crystal; symmetry; system; theory; remark; largest local magnetic moment (spin contribution) [μ_B]; experimental value
spinel CdCr2S4; -; -; DFT-r2SCAN; -; 3.073; ordered moment 3 μB (normal cubic spinel, single crystal, for Cr, 2 K, SQUID magnetometry)
orthorhombic MgZnF4; Cmmm; Li replacing Zn, 1 in every 4 substituted; DFT-PBE; -; 0.105; -
tetragonal IrMn; P4/mmm; (110) surface, 3.7 Å thin film; DFT-PBEsol; doubtful; 3.220; -
rhombohedral Cs2NaCoF6; R-3m; -; DFT-PBEsol; -; 2.986; -
hexagonal BaSrMn2O6; P-6m2; -; DFT-PBEsol; not the ground state; 2.683; -
cubic CuAl2O4; Fd-3m; -; DFT-r2SCAN; -; 0.666; -
triclinic Li2NiW2O8; P-1; -; DFT-PBE; -; 1.569; ordered moment 1.8 μB (for Ni, at 1.5 K, by neutron diffraction, on a powder)
rhombohedral BiFeO3; R3c; -; DFT (LDA); -; 3.860; ordered moment 3.9 μB (for Fe, give or take 0.2, including the spin that spreads onto neighbouring oxygen, at 5 K, by inelastic neutron scattering, on a single crystal)